Computed values

| compound | space group | functional | remark | result | experiment |
|---|---|---|---|---|---|
| B4As3P | P6_3mc | DFT-HSE06 | - | density 4.767 g/cm³; mean distance to the nearest neighbour 1.997 Å; lattice constant a 6.623 Å; lattice constant c 5.484 Å; mean distance from P to its 4 nearest neighbours 1.970 Å; mean distance from As to its 4 nearest neighbours 2.061 Å | - |
| MoW5Al8 | Cmmm | DFT-r2SCAN | - | density 9.564 g/cm³; mean distance to the nearest neighbour 2.695 Å; lattice constant a 4.555 Å; lattice constant b 20.61 Å; lattice constant c 4.555 Å; mean distance from W to its 14 nearest neighbours 2.884 Å | - |
| Mg6Y6PdPtAg2Al2 | P-6 | DFT-r2SCAN | - | density 5.036 g/cm³; mean distance to the nearest neighbour 2.859 Å; lattice constant a 7.888 Å; lattice constant c 7.652 Å; mean distance from Pt to its 9 nearest neighbours 2.956 Å; mean distance from Pd to its 9 nearest neighbours 2.976 Å | - |
| Ti2Co5Cu | I4/mmm | DFT-r2SCAN | doubtful | density 8.117 g/cm³; mean distance to the nearest neighbour 2.516 Å; lattice constant a 5.200 Å; lattice constant c 6.870 Å; mean distance from Cu to its 12 nearest neighbours 2.544 Å; mean distance from Co to its 12 nearest neighbours 2.544 Å | - |
| MnNiCo6B4 | Amm2 | DFT-r2SCAN | - | density 8.056 g/cm³; mean distance to the nearest neighbour 2.086 Å; lattice constant a 4.189 Å; lattice constant b 7.118 Å; lattice constant c 7.057 Å; mean distance from Mn to its 15 nearest neighbours 2.486 Å | - |
| Ca2Sb2O7 | Imma | DFT-HSE06 | - | density 5.160 g/cm³; mean distance to the nearest neighbour 2.031 Å; lattice constant a 7.313 Å; lattice constant b 10.23 Å; lattice constant c 7.491 Å; mean distance from Sb to its 6 nearest neighbours 1.975 Å | a = 7.304, b = 10.225, c = 7.461 Å (298 K, powder X-ray diffraction, on the paper's own axes) |
| Y4Hf2As3P3 | Cm | DFT-r2SCAN | - | density 6.547 g/cm³; mean distance to the nearest neighbour 2.755 Å; lattice constant a 20.60 Å; lattice constant b 3.939 Å; lattice constant c 6.827 Å; β of the conventional cell 109.3 ° | - |
| Sc4Mo4B5C | P1 | DFT-r2SCAN | - | density 5.340 g/cm³; mean distance to the nearest neighbour 2.181 Å; lattice constant a 5.785 Å; lattice constant b 6.457 Å; lattice constant c 6.460 Å; mean distance from C to its 2 nearest neighbours 2.064 Å | - |
| ZnSiAs2 (zinc silicon diarsenide) | Ama2 | DFT-r2SCAN | - | density 4.669 g/cm³; mean distance to the nearest neighbour 2.360 Å; lattice constant a 7.924 Å; lattice constant b 7.911 Å; lattice constant c 11.04 Å; mean distance from Si to its 4 nearest neighbours 2.402 Å | ZnSiAs2 (chalcopyrite, I-42d): density 4.7 g/cm³ |
| MoRuNiSi3 | R3m | DFT-r2SCAN | - | density 6.436 g/cm³; mean distance to the nearest neighbour 2.403 Å; mean distance from Mo to its 10 nearest neighbours 2.638 Å | - |
| ZnCu2Ag12 | Immm | DFT-r2SCAN | - | density 10.08 g/cm³; mean distance to the nearest neighbour 2.792 Å; mean distance from Cu to its 12 nearest neighbours 2.812 Å; mean distance from Zn to its 12 nearest neighbours 2.831 Å | - |
| BaEu3H4Cl4 | I4mm | DFT-PBEsol | - | density 5.464 g/cm³; mean distance to the nearest neighbour 2.610 Å; lattice constant a 5.721 Å; lattice constant c 13.72 Å; mean distance from Eu to its 4 nearest neighbours 2.415 Å; mean distance from Ba to its 4 nearest neighbours 2.585 Å | - |